Computed values

HfTe5 in Cmcm, -1% biaxial strain in the (010) plane
functional: PBE+D3(BJ)
lattice constant a: 3.916 Å
lattice constant b: 14.31 Å
lattice constant c: 13.36 Å
density: 7.247 g/cm³
mean distance to the nearest neighbour: 2.886 Å
shortest distance from Te to its first shell of neighbours: 2.801 Å
lab value: HfTe5 (Cmcm): a = 3.974, b = 14.492, c = 13.73 Å (diffraction, on the paper's own axes); unstrained HfTe5 (Cmcm): density = 6.858 g/cm³ (X-ray lattice constants)

Ag3Sb in Pmmn
functional: PBE
lattice constant a: 4.900 Å
lattice constant b: 6.033 Å
lattice constant c: 5.387 Å
density: 9.288 g/cm³
mean distance to the nearest neighbour: 2.981 Å
shortest distance from Sb to its first shell of neighbours: 3.017 Å
lab value: a = 4.85, b = 5.99, c = 5.24 Å (diffraction, on the paper's own axes); Ag3Sb (dyscrasite, Pmm2): density = 9.75 g/cm³ (X-ray density from cell)

B3SbN2As2 in P3m1, cell parameters taken from B3AlN2As2
functional: GFN1-xTB (tight binding)
density of states within about 0.2 eV of the Fermi level: 0.375 states/eV per atom

Sc2GaAlN4 in Imm2
functional: PBEsol
remark: doubtful
mean electron mass: 0.26 m_e

α-germanium telluride in R3m, biaxial ε_∥ = +0.75%, (0001) plane
functional: PBEsol
calculated band gap: 0.46 eV
lab value: unstrained GeTe (distorted rock salt, R3m): band gap = 0.6 eV

wurtzite gallium arsenide
functional: WC
calculated band gap: 0.35 eV
lab value: GaAs (sphalerite, F-43m): band gap = 1.43 eV (at Γ)

AlCoRuNb in P4mm, uniaxially strained by +1% along [001]
functional: SevenNet-0 (machine-learned potential)
remark: doubtful: it relaxed to a cell whose proportions differ from the given one's by over 8%
volume: 13.9 Å³/atom

BO2N, sheet
functional: rev-vdW-DF2
remark: without LO-TO splitting
top optical phonon: 1282 cm-1

wurtzite gallium phosphide in P63mc
functional: WC
transverse speed of sound in a polycrystal: 3.496 km/s
elastic Debye temperature: 422.1 K
lab value: GaP (F-43m): transverse speed of sound = 3.75 km/s, Debye temperature = 446 K (300 K)

Zn13K in Fm-3c
functional: PBEsol
volume: 15.9 Å³/atom
lab value: volume = 16.94 Å³/atom (diffraction)

GaCuSeTe in P4/mmm
functional: optB86b-vdW
density of states within about 0.2 eV of the Fermi level: 0.452 states/eV per atom
mean Fermi velocity: 7.026 10⁵ m/s

CrRbCs2F7 in Cmmm
functional: PBE+U
energy of formation: -2.97 eV/atom